DFT results

formula, symmetry, system, functional, remark, result, lab value
WMo, "P4/nmm, No. 129", "neutral vacant tungsten site (site 1 of 2), 32-atom supercell, W-rich conditions", DFT (PBEsol), doubtful, formation energy 3.27 eV, -
Ba2Lu2O5, P4/mmm, "Cl substituting for O (6-fold site), 1 in 20", DD-PBE0, doubtful, calculated widest gap near the Fermi level 2.096 eV; net spin moment of the cell 1 μB, -
SrTe (strontium telluride), "P6_3/mmc, No. 194", "(10-10) surface, 8.0 Å thick film", HISS+SOC, -, calculated smallest direct gap 2.956 eV, bulk SrTe (Fm-3m): smallest direct gap 3.6 eV (optical spectroscopy)
Ni6SiS2, "I4mm, No. 107", -, hybrid DFT (HSE06), doubtful: it includes the strain energy of another functional's geometry, formation energy -0.37 eV per atom, -
CaMgCu, P31m, -, hybrid DFT (HSE06), -, density of states within about 0.4 eV of the Fermi level 0.499 states/eV per atom, -
ScMnNi4, "F-43m, No. 216", "copper incorporated on the nickel sublattice, substituted fraction x = 1/16", DFT (LDA), -, density of states within about 0.4 eV of the Fermi level 0.825 states/eV per atom; spin polarisation near the Fermi level -34.88 %; net spin moment of the cell 20.79 μB; largest spin moment on one atom 4.021 μB, -
CuGaSi2O6, "R3, No. 146", -, MACE-MPA-0 (machine-learned potential), -, shear modulus (Hill average) 47.17 GPa; Young's modulus (Hill average) 130.4 GPa; elastic constant C11 380.9 GPa; elastic constant C12 158.6 GPa; elastic constant C13 95.80 GPa; elastic constant C33 252.1 GPa, -
Mg2CoBr6, "P-31m, No. 162", "atomically thin sheet, number of layers: 1", BEEF-vdW, -, magnetic moment 0.33 μB per atom, -
Sr2Rh4NiSb3, "P-4m2, No. 115", "neutral strontium on the rhodium site (site 3 of 3), supercell of 30 atoms", DFT (r2SCAN), doubtful, net spin moment of the cell 0.669 μB, -
Rb4SSe, R-3m, -, hybrid DFT (HSE06), -, volume 41.5 Å³ per atom, -
AcCuF6, "R-3m, No. 166", -, DFT (PBEsol), -, formation energy -2.78 eV per atom, -
HfRhSi, -, "film, in (100) orientation,, approximately 13 Å thick, with Nb on the outermost Hf sites", DFT (r2SCAN), -, density of states within about 0.2 eV of the Fermi level 0.516 states/eV per atom; spin polarisation near the Fermi level 14.62 %; largest spin moment on one atom 0.558 μB, -
HfSHBr, -, "niobium incorporated on the hafnium sublattice in a sheet, substituted fraction x = 1/9", hybrid DFT (HSE06), -, calculated widest gap near the Fermi level 1.212 eV; calculated gap between filled and empty levels 1.188 eV; net spin moment of the cell 1 μB; largest spin moment on one atom 0.718 μB, -
Y4TeS3, "Cmmm, No. 65", -, DFT (r2SCAN), -, lattice constant a 8.158 Å; lattice constant b 11.41 Å; lattice constant c 3.992 Å; density 5.177 g/cm³; mean distance to the nearest neighbour 2.757 Å; mean distance from Te to its 6 nearest neighbours 3.056 Å, -
Cd2Zn4STe2Se3, Cm, -, Stillinger-Weber (force field), -, bulk modulus 67 GPa, -
Ca8La2Y6Te15S, Cm, -, r²SCAN+SOC, -, density of states within about 0.4 eV of the Fermi level 0.430 states/eV per atom, -
Fe3Co2Pt4, "C2/m, No. 12", -, EAM (force field), -, lowest optical phonon at the zone centre (negative if imaginary) 61.37 cm⁻¹, -
Ca2Pd9Sb4, "P-3m1, No. 164", "yttrium incorporated on the calcium sublattice, with 25% yttrium", DFT (r2SCAN), -, density of states within about 0.4 eV of the Fermi level 0.470 states/eV per atom, -
Y5Co2Pt, "Fmmm, No. 69", "nickel incorporated on the cobalt sublattice, substituted fraction x = 1/8", optPBE-vdW, -, density of states within about 0.4 eV of the Fermi level 0.953 states/eV per atom, -
Ga2Al5As7, "Imm2, No. 44", "neutral oxygen in an interstitial position, vs. pure elements, 28 atoms/cell", DFT (r2SCAN), -, formation energy -1.71 eV, -
LaRh2CoB, "P2/m, No. 10", "zinc incorporated on the cobalt sublattice, substituted fraction x = 1/6", DFT (PBEsol), -, substitution energy -0.17 eV, -
MgCdS2(010) slab, "Pmmn, No. 59", 13.2 Å thick film, hybrid DFT (HSE06), -, ionization energy 5.85 eV, -
MgLaAgIn, F-43m, "(110) surface, 7.7 Å film", HSE03+SOC, doubtful: it includes the strain energy of another functional's geometry, surface energy 0.81 J/m², -
Zr3Fe3NiGe2, "P31m, No. 157", -, hybrid DFT (HSE06), -, density of states within about 0.4 eV of the Fermi level 0.405 states/eV per atom; spin polarisation near the Fermi level -11.37 %; largest spin moment on one atom 3.148 μB, -